First-principles data

At the LDA level, a (001)-oriented surface of Ag$_{4}$Cu (Cmcm) (slab thickness = 6.0 Å) shows a calculated band gap of 0.00 eV.

At the HSE06 level, a (100)-oriented surface of KH$_{2}$MnPO$_{5}$ (Pmn2$_{1}$) (slab thickness = 8.5 Å) (remark: not the ground state) shows a calculated band gap of 4.13 eV.

According to HISS, a (110)-oriented surface of half-Heusler ZrPdGe (F-43m) (slab thickness = 8.6 Å) has a calculated band gap of 0.48 eV.

At the SOGGA level, LaScZn$_{8}$Ga$_{4}$ (C2/m) shows a calculated band gap of 0.00 eV.

At the HSE06 level, the (010) surface of Ga (Cmcm) (16.0 Å film) shows a calculated band gap of 0.00 eV. As measured, bulk Ga (Cmce) has a band gap of 0 eV (a metal, no gap).

At the LDA level, a (110)-oriented surface of beryllium hydride (I-42d) (slab thickness = 11.1 Å) shows a calculated band gap of 4.94 eV.

At the HSE06 level, a (110)-oriented surface of ruthenium diboride (Pmmn) (slab thickness = 9.7 Å) shows a calculated band gap of 0.00 eV. In the lab, bulk RuB2 (Pmmn) shows a band gap of 0 eV (a metal, no gap).

At the r2SCAN+SOC level, a (110)-oriented surface of Ba$_{3}$Zn$_{4}$Ge$_{2}$ (C2/m) (slab thickness = 4.1 Å) shows a calculated band gap of 0.00 eV.

According to rev-vdW-DF2, WReO6 (Amm2) has a calculated band gap of 0.00 eV.

At the HSEsol level, Fe$_{3}$PtNi$_{2}$ (P4/mmm) shows a calculated band gap of 0.00 eV.

According to HSE06, a (001)-oriented surface of Ta$_{3}$Nb$_{8}$ (C2/m) (slab thickness = 12.4 Å) has a calculated band gap of 0.00 eV.

According to HSE06, a (110)-oriented surface of Nb$_{5}$In (P4/mmm) (slab thickness = 9.6 Å) has a calculated band gap of 0.00 eV.

At the r2SCAN level, a (11-20)-oriented surface of Ag$_{3}$Cu$_{2}$Al$_{3}$ (P3m1) (slab thickness = 4.3 Å) shows a calculated band gap of 0.00 eV.

According to HSE06, ordered Mg$_{0.5}$Zn$_{0.5}$S (P3m1) has a calculated band gap of 3.72 eV.

At the sX-LDA level, a sheet of Bi3Sb3S4Te5 (P1) (1 layer) shows a calculated band gap of 1.08 eV.

At the HSE06 level, a (11-20)-oriented surface of BaCu (R-3m) (slab thickness = 6.6 Å) shows a calculated band gap of 0.00 eV.

According to HSE06, the (001) surface of K2NiF4 (I4/mmm) (19.4 Å film) (remark: not the ground state) has a calculated band gap of 5.37 eV.

At the r2SCAN level, a slab model of the (11-20) surface of SrMgZn$_{2}$Ge$_{2}$ (~9 Å thick, indexed on the ordered crystal's axes, outermost Zn replaced by Cd) shows a calculated band gap of 0.00 eV.

According to LDA, SrCaIr$_{4}$In$_{4}$ (Cmmm) has a calculated band gap of 0.00 eV.

According to PBEsol, a (10-10)-oriented surface of Ti$_{3}$Ru$_{2}$Sn$_{3}$ (P-62m) (slab thickness = 12.6 Å) has a calculated band gap of 0.00 eV.

According to optPBE-vdW, a slab model of the (101) surface of NiCuIn$_{4}$ (≈7-Å-thick layer, film plane {111} in the underlying cubic frame, outermost In exchanged for Au) has a calculated band gap of 0.00 eV.

At the HSE06 level, Y$_{4}$InSnC$_{2}$ (P-6m2) shows a calculated band gap of 0.00 eV.

According to PBEsol, SmAsTe (Pnma) has a calculated band gap of 0.00 eV.

At the HISS level, a (10-10)-oriented surface of In$_{3}$Se (R-3m) (slab thickness = 3.4 Å) shows a calculated band gap of 0.00 eV.

At the BLYP level, the (110) surface of SrMg4 (I4/m) (20.3 Å film) shows a calculated band gap of 0.00 eV.

According to HSE12s, LaZrTe$_{3}$ (C2/m) has a calculated band gap of 0.00 eV.

At the HSE06 level, HfZr$_{5}$In$_{6}$ (Immm) shows a calculated band gap of 0.00 eV.

According to HSE06, Pb5Se4Te (I4/mmm) has a calculated band gap of 0.67 eV.

According to HISS, the (10-11) surface of Au4Zn (R-3m) (10.0 Å film) has a calculated band gap of 0.00 eV.

At the HSE06 level, Be$_{2}$MgZn$_{5}$S$_{8}$ (Amm2) shows a calculated band gap of 4.01 eV.

According to HSE06, a slab model of the (100) surface of CaPt$_{2}$Ga$_{2}$ (~8 Å thick, indexed on the ordered crystal's axes, outermost Ca replaced by Eu) has a calculated band gap of 0.00 eV.

At the r2SCAN level, a slab model of the (001) surface of BaY$_{3}$Ru (~13 Å thick, indexed on the ordered crystal's axes, outermost Ba replaced by Ca) shows a calculated band gap of 0.00 eV.